Computed values

- TiSHCl (space group R3m), +1.6% biaxial strain in the (0001) plane, other dimensions held: TM directionally averaged hole effective mass (harmonic mean) 1.111 m_e
- LaZn5 (space group F-43m): PET-OMAD-S (machine-learned potential) mean atomic volume 17.9 Å³/atom [experimental value: LaZn5 (P6/mmm): volume = 18.36 Å³/atom (296 K, diffraction)]